DFT results

rVV10 run on 2H-VSe2 (P6_3/mmc) (remark: without LO-TO splitting) finished: ω_max(Γ) = 319 cm^-1
PBEsol run on TbGeBi (Cmcm) finished: calculated density = 9.854 g/cm³, mean nearest-neighbour (NN) spacing = 2.935 Å, a-axis length = 4.459 Å, b = 16.08 Å, unit cell dimension c = 4.141 Å, ⟨d⟩ from the Tb site to its 12 NNs = 3.286 Å
PBEsol run on GaZn2AuSr (I4mm) finished: density of states within about 0.2 eV of the Fermi energy = 0.492 states/eV per atom, G_VRH = 20.94 GPa, Hill Young's modulus EH = 57.06 GPa, elastic constant C11 = 105.6 GPa, elastic constant C12 = 32.96 GPa, elastic constant C13 = 64.69 GPa
LAK run on Sc2InN3 (P-3m1), -2.4% biaxial strain in the (0001) plane finished: cell volume per atom = 11.7 Å³ per atom
HSE06 run on TiV3Rh2Pt2 (Fmmm) finished: calculated energy band gap = 0.00 eV
PBEsol run on Ca3Ga2O6 (I4/mmm), at 9 GPa (remark: without LO-TO splitting) finished: ω_max(Γ) = 738 cm^-1
SCAN+rVV10 run on MoTiTe4 (Pmmn) finished: enthalpy of formation = -0.40 eV per atom
HSE06 run on rhombohedral Al4C3, under uniaxial strain of -1% in the [1-100] direction finished: calculated Eg^dir = 2.908 eV
PBEsol run on ZnHg2Cd2S5 (R3m) finished: elastic constant C33 = 106.2 GPa, elastic constant C44 = 16.26 GPa, Poisson's ratio (Voigt–Reuss–Hill average) = 0.366, polycrystalline longitudinal elastic wave velocity vl = 3.838 km s⁻¹, transverse acoustic velocity vT in polycrystalline form = 1.762 km s⁻¹, Debye temperature ΘD from the average sound velocity = 205.4 K
PBEsol run on Rh5Mg (P-62m) finished: resistivity ρ at 300 K = 30.4 uOhm cm
r2SCAN+SOC run on RhMoZrHf (P4mm) finished: density of states within about 0.2 eV of the Fermi energy = 0.771 states/eV per atom, mean carrier speed at the Fermi energy = 3.443 10⁵ m/s
evGW@r2SCAN run on Be5CdTe6 (P31m) finished: calculated energy band gap = 3.17 eV
r2SCAN run on GaTaTiC (P-3m1) finished: frequency of the lowest Γ-point optical mode (negative values denote imaginary frequencies) = 78.38 cm^-1
PET-MAD-S 1.6 (machine-learned potential) run on In4Ga2P3Bi3 (Pmm2) finished: cell volume per atom = 29.5 Å³ per atom
MN12-SX run on monoclinic Ga2S3 (Cc), under 4 GPa finished: calculated Eg^dir = 3.247 eV; vs expt.: Ga2S3 (α, monoclinic, Cc) at ambient pressure: optical gap = 3.44 eV
HSE06 run on Sn2Ti2Te3SSe4 (P1) (remark: doubtful: it includes the strain energy of another functional's geometry) finished: mixing energy relative to TiSnS2Se2 and TiSnTe2Se2 in the C2 structure = 3.150 meV per atom
HSE06+D3(BJ) run on LiO8 (C2/m) finished: enthalpy of formation = 0.07 eV per atom
HSE06 run on Sc2Se2Te (Immm) finished: transverse acoustic velocity vT in polycrystalline form = 2.546 km s⁻¹, Debye temperature ΘD from the average sound velocity = 280.1 K
optB88-vdW run on RbSiH2 (C2) finished: calculated energy band gap = 2.08 eV
PET-MAD-S 1.6 (machine-learned potential) run on LiAgK2TeSe (I2_12_12_1) finished: cell volume per atom = 28.0 Å³ per atom
LDA run on GaLi2NaI4 (I4/mmm) (remark: doubtful: the cell and its end members may not have kept one structure) finished: mixing energy relative to Na3GaI4 and Li3GaI4 in the I4/mmm structure = 15.54 meV per atom
HISS run on Ga2CaSe2Te2 (Cccm) finished: average electron effective mass = 0.33 mₑ
HSEsol run on Pd4YMg (F-43m) finished: density of states within about 0.2 eV of the Fermi energy = 0.326 states/eV per atom, G_VRH = 51.79 GPa, Hill Young's modulus EH = 138.0 GPa, elastic constant C11 = 190.0 GPa, elastic constant C12 = 110.1 GPa, elastic constant C44 = 61.60 GPa
r2SCANh+SOC run on double perovskite ScBa2SbO6, +1.5% biaxial strain parallel to (001) finished: calculated energy band gap = 4.90 eV; vs expt.: unstrained ScBa2SbO6 (Fm-3m): band gap = 4.2 eV (powder, diffuse reflectance)
r2SCAN+D4 run on BeHgZnS3 (Imm2), +0.75% biaxial strain in the (100) plane finished: frequency of the lowest Γ-point optical mode (negative values denote imaginary frequencies) = 32.66 cm^-1, mean high-frequency relative permittivity = 6.280, mean long-wavelength refractive index = 2.506
r2SCAN run on Ga2Sr3S6 (I4/mmm) finished: density of states within about 0.4 eV of the Fermi energy = 0.134 states/eV per atom
PET-MAD-S 1.6 (machine-learned potential) run on GaPdMg5 (P4/mmm) finished: elastic constant C44 = 35.79 GPa, Poisson's ratio (Voigt–Reuss–Hill average) = 0.269, polycrystalline longitudinal elastic wave velocity vl = 4.906 km s⁻¹, transverse acoustic velocity vT in polycrystalline form = 2.758 km s⁻¹, Debye temperature ΘD from the average sound velocity = 337.1 K
r2SCAN run on FePbO3 (Pm-3m) finished: calculated density = 8.961 g/cm³, mean nearest-neighbour (NN) spacing = 2.091 Å, a-axis length = 3.863 Å, ⟨d⟩ from the Pb site to its 12 NNs = 2.731 Å
HSE12s run on Al9CuRu2 (P-3m1) finished: frequency of the lowest Γ-point optical mode (negative values denote imaginary frequencies) = 100.4 cm^-1
HSEsol run on In3Ga5N6As2 (P3m1) finished: calculated energy band gap = 0.00 eV
PBEsol run on ZrMgNa2Te4 (P2/m) finished: cell volume per atom = 28.3 Å³ per atom
LDA run on VAlO4 (Cmcm) (remark: without LO-TO splitting) finished: ω_max(Γ) = 995 cm^-1